DFT results

Cu2ZnGeTe4 (space group I-4), Sn substituting for Cu (site 1 of 2), 1 in 10
functional: optB88-vdW
theoretical gap between filled and empty levels: 0.000 eV

Co1 Nb2 Ni3 (space group P63/mmc, no. 194)
functional: hybrid DFT (HSE06)
theoretical band gap: 0.00 eV

Cu2 S2 Se1 Sn1 (space group Cmc21, no. 36)
functional: PET-OMat-S (machine-learned potential)
remark: without LO-TO splitting
highest zone-center phonon: 321 cm-1

Al2 Au1 Ga1 La1 (space group Imm2, no. 44)
functional: DFT (PBEsol)
lowest optical phonon at the zone centre (negative if imaginary): 68.20 cm⁻¹

O9 Sr3 Ta1 Ti2 (space group P-3m1, no. 164), neutral Sr on the Ti site (SrTi), supercell of 45 atoms
functional: rev-vdW-DF2
density of states within about 0.4 eV of the Fermi level: 0.144 states/eV per atom

Pd1 Se2 (space group Pa-3, no. 205), Re replacing Pd (RePd), 1/8 substitution
functional: hybrid DFT (HSE06)
density of states within about 0.4 eV of the Fermi level: 0.419 states/eV per atom

Hf2Pd2Te7Cl (space group P-3m1), middle pair
functional: rVV10
density of states within about 0.4 eV of the Fermi level: 0.596 states/eV per atom

(100) Bi2 F8 Fe1 surface (space group C2/m, no. 12), slab thickness = 9.3 Å
functional: WC
largest spin moment on one atom: 3.501 μB

Ga1 O2 Tl1 (space group Ima2, no. 46), neutral Tl vacancy (VTl), supercell of 32 atoms
functional: r2SCAN+rVV10
theoretical widest gap near the Fermi level: 2.543 eV
theoretical gap between filled and empty levels: 0.000 eV

(110) Sc2 Ti1 Zn3 surface (space group P4/mmm, no. 123), slab thickness = 6.9 Å
functional: DFT (r2SCAN)
work function: 3.99 eV

Ti5C4O (space group Immm), (001) surface, 15.2 Å film
functional: MACE-MPA-0 (machine-learned potential)
surface energy: 3.36 J/m2

paramontroseite VO2 (space group Pnma), Nb substituting for V, 1 in 8
functional: hybrid DFT (HSE06)
substitution energy: -1.23 eV

Ba3 Pb5 (space group Cmcm, no. 63)
functional: DFT (PBEsol)
density of states within about 0.4 eV of the Fermi level: 0.491 states/eV per atom

Te3 W1 (space group P21/m, no. 11)
functional: rVV10
theoretical band gap: 0.00 eV

As1 S6 Sb3 (space group P21/m, no. 11), 2D slab, 1 monolayer
functional: rVV10
ionization potential: 5.53 eV

Ba2InO3Br (space group P4/nmm), (100) surface, 10.6 Å film
functional: TASK
electron affinity: 1.88 eV

MgAuSb, (110) film, about 11 Å thick (on the ordered crystal's own axes), with Zn for the outermost Mg
functional: vdW-DF2
density of states within about 0.2 eV of the Fermi level: 0.207 states/eV per atom

(11-20) Ge4 Se4 Sn1 Te1 surface (space group R3m, no. 160), slab thickness = 8.0 Å
functional: LAK
remark: doubtful: it includes the strain energy of another functional's geometry
surface energy: 0.12 J/m2

In2 O7 Si2 (space group Fd-3m, no. 227)
functional: DFT (r2SCAN)
lattice constant a: 9.442 Å
measured: a = 9.413 Å (powder, X-ray diffraction)

(110) Au2 Yb1 surface (space group I4/mmm, no. 139), slab thickness = 10.3 Å
functional: r2SCAN+D4
remark: doubtful: it includes the strain energy of another functional's geometry
surface energy: 0.90 J/m2

LiSr3Be3B3O9F4 (space group R3m), S substituting for F (3-fold site), 1 in 8
functional: DSH
net spin moment of the cell: 1 μB

Ag2 Cd1 S1 Se3 Si1 (space group Cm, no. 8)
functional: DFT (PBEsol)
transverse speed of sound in a polycrystal: 1.723 km/s
elastic Debye temperature: 200.6 K

Bi1 O6 Sc1 Sr2 (space group R-3, no. 148)
functional: vdW-DF
remark: doubtful: it includes the strain energy of another functional's geometry
formation energy: -2.54 eV/atom

Ba3Nb4O12 (space group Im-3m), neutral O vacancy, 38-atom cell, from the pure elements
functional: DFT (PBEsol)
formation energy: 6.31 eV